Simulation summary

| Crystal | Symmetry | Case | Theory | Remark | Result | measured |
|---|---|---|---|---|---|---|
| Co9Fe | Amm2, orthorhombic | uniaxial strain ε = -2% along [010] | EAM (force field) | - | V/N 11.1 Å³/atom | - |
| HfMoO5 | I4mm | on the lattice of WMoO5 | GGA-PBE | - | theoretical electronic band gap 1.17 eV | - |
| NiCo4Si10 | I4/m, tetragonal | (001) in-plane biaxial strain of -0.75% | GGA-PBEsol | - | lattice strain Δd/d0 of the (001) planes 0.953 % | - |
| In8Te3Se3S2 | P3m1, trigonal | - | MS2 | doubtful: it includes the strain energy of another functional's geometry | enthalpy of formation -0.43 eV/atom | - |
| NiCo3Si4 | R3 | - | GGA-PBE | - | electronic DOS in a window of about ±0.2 eV centered on the Fermi energy 0.401 states/eV per atom | - |
| RuScLa2O6 | Fm-3m, cubic | - | GGA-PBEsol | - | enthalpy of formation -2.83 eV/atom | - |
| PbI2 | - | two-dimensional (2D) nanosheet, under an in-plane biaxial strain of -1% | GGA-PBEsol | without LO-TO splitting | ω_max(Γ) 126 1/cm | - |
| CoTe2 | Pa-3, cubic | - | MACE-MPA-0 (machine-learned potential) | doubtful: it includes the strain energy of another functional's geometry | enthalpy of formation -0.21 eV/atom | CoTe2 (Pnnm): formation enthalpy -19.5 kcal/mol (measured at 603-723 K, corrected to 298 K with estimated heat capacity change, emf cell) |
| Mo2Sn3S10 | C2/m | -1.2% uniaxial strain along [010] | rev-vdW-DF2 | - | V/N 21.1 Å³/atom | - |
| ZnMgO2 | P3m1, trigonal | under an applied pressure of 5 GPa | HSE06+D3(BJ)-ATM | - | theoretical electronic band gap 3.54 eV | ZnMgO2 (alloy, P63mc): band gap 4.5 eV (film) |
| Zn2Pb2S3Se | P3m1, trigonal | - | BLYP | - | V/N 29.7 Å³/atom | - |
| paraelectric NbLiO3 | - | (0001) in-plane biaxial strain of +3% | r²SCAN | - | V/N 11.0 Å³/atom | unstrained NbLiO3 (R-3c): volume 10.29 Å³/atom (diffraction) |
| TiTa3Ru4 | Cmmm | - | BLYP | - | theoretical electronic band gap 0.00 eV | - |
| Zn3GaAlO6 | R3m | -3% uniaxial strain along [0001] | GGA-PBEsol | - | a 3.185 Å; unit cell dimension c 40.32 Å; mass per unit volume 5.470 g/cm^3; average nearest-neighbor distance 1.933 Å; smallest first-neighbour distance of oxygen 1.839 Å; longest O–X distance (X = first-shell neighbor) 2.033 Å | - |
| Ru6MoW | P-6m2, hexagonal | (0001) in-plane biaxial strain of +3% | r2SCAN+SOC | - | electronic DOS in a window of about ±0.2 eV centered on the Fermi energy 1.010 states/eV per atom | - |
| BiAuK2I6 | Fm-3m, cubic | - | GGA-PBEsol | - | V/N 41.7 Å³/atom | - |
| BaSrAl7Ge | P4mm | - | PET-OMat-S (machine-learned potential) | - | shear modulus (VRH average) 24.43 GPa; Hill Young's modulus EH 63.53 GPa; elastic stiffness constant C11 79.82 GPa; elastic stiffness constant C12 36.22 GPa; elastic stiffness constant C13 37.71 GPa; elastic stiffness constant C33 96.81 GPa | - |
| NbLiCl6 | R-3, rhombohedral | uniaxial strain ε = -1.6% along [0001] | PET-OMat-S (machine-learned potential) | - | energy difference ΔE with respect to the unstrained lattice 0.505 meV atom⁻¹; stress along the uniaxial loading direction (positive for tension) -0.396 GPa | - |
| W2O3S3 | Cmm2, orthorhombic | under an applied pressure of 4 GPa | LAK | doubtful | electronic DOS in a window of about ±0.2 eV centered on the Fermi energy 0.082 states/eV per atom | - |
| GaIn2LuO6 | R3, rhombohedral | - | GGA-PBE | - | incompressibility 159 GPa | - |
| CdTe | - | - | rSCAN | - | theoretical smallest direct gap 1.131 eV | band gap 1.43 eV (zincblende, 298 K) |
| MoO3 | Pm-3m | - | GGA-PBE | - | shear modulus (VRH average) 112.2 GPa; Hill Young's modulus EH 285.6 GPa; elastic stiffness constant C11 536.3 GPa; elastic stiffness constant C12 46.52 GPa; elastic stiffness constant C44 62.42 GPa; Poisson's ratio (Voigt–Reuss–Hill average) 0.273 | - |
| Ti3SrBa2O9 | Amm2, orthorhombic | +2.4% (001) biaxial strain, out-of-plane dimension fixed | GGA-PBEsol | - | energy difference ΔE with respect to the unstrained lattice 15.85 meV atom⁻¹; mean in-plane stress (negative in compression) 8.105 GPa | - |
| CdCaSi2O6 | C2/c, monoclinic | - | PBEsol+D3(BJ) | doubtful: it includes the strain energy of another functional's geometry | enthalpy of formation -2.61 eV/atom | - |
| ScN | Fm-3m, cubic | [111] axis strained by +2%, remaining dimensions unchanged | LDA | - | average nearest-neighbor distance 2.229 Å; smallest first-neighbour distance of nitrogen 2.229 Å; longest N–X distance (X = first-shell neighbor) 2.229 Å | - |
| Al2Ti5C3 | R-3m, rhombohedral | - | PET-MAD-S 1.6 (machine-learned potential) | - | V/N 13.2 Å³/atom | - |
| LN-type SnZnO3 | - | - | GGA-PBEsol | doubtful | enthalpy of formation -1.62 eV/atom | - |
| 2H-MnBaO3 | P63/mmc, hexagonal | - | WC | not the ground state | net magnetic moment μ 0.60 Bohr magnetons per atom | - |
| SnCuNi2 | R3m, rhombohedral | (0001) in-plane biaxial strain of +1% | GGA-PBEsol | - | electronic DOS in a window of about ±0.2 eV centered on the Fermi energy 0.508 states/eV per atom; energy difference ΔE with respect to the unstrained lattice 2.425 meV atom⁻¹; mean in-plane stress (negative in compression) 3.047 GPa | - |
| Ga3ScN4 | P-6m2, hexagonal | - | HSEsol | - | theoretical electronic band gap 1.97 eV | - |
| ZrHf3S7Se | Cm, monoclinic | uniaxial strain ε = +1.2% along [010] | PBE+D3(BJ) | - | V/N 22.1 Å³/atom | - |
| CaF2 | P42/mnm, tetragonal | - | GGA-PBEsol | - | static relative permittivity 6.7 | CaF2 (phase not stated): static permittivity 6.8 (single crystal, 303 K, as-cleaved, frequency independent 10^2 to 10^7 Hz, capacitance bridge) |